{"formula": "BeTiGe", "sg": "P63/mmc, #194", "xc": "r²SCAN", "modulus of rigidity [GPa]": 97.7, "Young's modulus [GPa]": 235}
{"formula": "Cr3O5", "sg": "C2/c, #15", "xc": "r²SCAN", "V/N [Å³/atom]": 9.8}
{"formula": "TlCu(SO4)(OH)", "sg": "P21/m", "xc": "r²SCAN+rVV10", "ρ_calc [g/cm3]": 5.61, "formation energy with respect to competing phases [meV atom⁻¹]": -3, "cohesive energy (E_coh) [eV atom⁻¹]": 4.16}
{"formula": "TaCs4S4Cl", "sg": "Pmc21, #26", "xc": "r²SCAN", "net magnetization [μB per atom]": 0.00}
{"formula": "P4SeS5", "sg": "C2221", "xc": "r²SCAN", "net magnetization [μB per atom]": 0.00}
{"formula": "Gd4N2Se2S", "sg": "C2/m, #12", "xc": "r²SCAN+rVV10", "theoretical band gap [eV]": 1.61}
{"formula": "InBa2RbS4", "sg": "Ama2, #40", "xc": "r²SCAN", "ρ_calc [g/cm3]": 4.35, "formation energy with respect to competing phases [meV atom⁻¹]": 83, "cohesive energy (E_coh) [eV atom⁻¹]": 4.10}
{"formula": "Ho2SbTe", "sg": "P-6m2, #187", "xc": "r²SCAN", "V/N [Å³/atom]": 29.7}
{"formula": "ScMnRbSe3", "sg": "Cmcm, #63", "xc": "r²SCAN+rVV10", "highest magnetic moment on any atom [Bohr magnetons]": 4.04, "net magnetization [T]": 0.00, "energy of the lowest non-ferromagnetic order relative to the ferromagnetic state [meV per magnetic atom]": -102}
{"formula": "VCdO3", "sg": "Pnma, #62", "lab value": "volume = 13.39 Å³/atom (diffraction)", "xc": "r²SCAN", "V/N [Å³/atom]": 13.4}
{"formula": "MoBe2I2Cl5", "sg": "Pma2, #28", "xc": "r²SCAN+U", "theoretical lowest direct bandgap [eV]": 2.65}
{"formula": "Ti6AlSi", "sg": "P-6m2", "xc": "r²SCAN", "net magnetization [μB per atom]": 0.00}